First-principles data

(100)-oriented Sr₂Ca₂Bi₂O surface [Imm2], 4.8 Å thick film / hybrid DFT (HSE06) / calculated energy gap 0.97 eV
Ti₃O [P3̄1c], neutral O vacancy (site 2 of 2), Ti-rich environment, 48 atoms per supercell / DFT (r2SCAN) / defect formation energy -0.11 eV
In₅As₄Sb [I4̄m2] / MACE-MPA-0 (machine-learned potential) (remark: without LO-TO splitting) / highest Γ-point phonon frequency 207 cm^-1
ScAlIn₂O₆ [R3] / rSCAN / calculated energy gap 3.34 eV
Cd4H5F3 [P-43m] / DFT-PBE (remark: doubtful: it includes the strain energy of another functional's geometry) / ΔH_mix relative to CdF₂ (Fm3̄m) and CdH₂ (Fm3̄m) -10.34 meV per atom
BiSb3Se2Te4 [Cm], (010) surface, 8.4 Å film / DFT-PBEsol / γ_surf 0.38 J/m2
Mg₂SiGeP₄ [I4̄] / DFT (r2SCAN) / mass per unit volume 2.654 g/cm³ / average nearest-neighbour interatomic distance 2.332 Å / lattice constant a 5.735 Å / cell length c 10.39 Å / average distance between Si and its 4 nearest neighbours 2.249 Å / average distance between Ge and its 4 nearest neighbours 2.332 Å
NaBiTe2 [R-3m] / HSE06@PBE / calculated minimum direct energy gap 1.805 eV
PbSi₂C₃ [Imm2], Ge-on-Si substitution, 1-in-10 replacement / DFT (r2SCAN) (remark: doubtful: it includes the strain energy of another functional's geometry) / substitutional energy 1.34 eV
4H-SnS₂ [P6₃mc], 2D sheet, 3-layer-thick film / PBE+D3(BJ) / ionization potential (IP) 6.65 eV [observed: SnS2 (P-3m1): ionisation energy 6.44 eV (single crystal, 300 K, slight surface contamination, possible band bending, XPS)]
Te₈I [P1], near pair / rev-vdW-DF2 / d_min(I–I) 3.620 Å
Ce₂O₃ [P3̄m1] / revPBE / density of states N(E) averaged over approximately EF ± 0.2 eV 1.885 states/eV per atom / spin polarization around the Fermi energy 96.81 % / maximum atom-resolved spin moment 0.825 μ_B
(112̄0)-oriented Ga₃AsSb₂ surface [P3m1], 4.2 Å thick film / DFT-PBEsol / γ_surf 0.47 J/m2
GaSe [P-6m2], sheet, 3 layers / MS2 / ionization potential (IP) 5.51 eV [observed: GaSe (P-6m2): ionisation energy 5.4 eV (ultraviolet photoemission in ultrahigh vacuum)]
Hf₂TiVO₈ [P1], neutral Hf vacancy (site 1 of 2), periodic cell with 36 atoms / DFT (r2SCAN) / average outward relaxation of the first-neighbor shell around the defect 0.160 Å / maximum host-atom displacement Δr_max 0.365 Å
Ti₃GeO₈ [Immm] / LAK (remark: doubtful: it includes the strain energy of another functional's geometry) / formation energy from the elements -3.00 eV/atom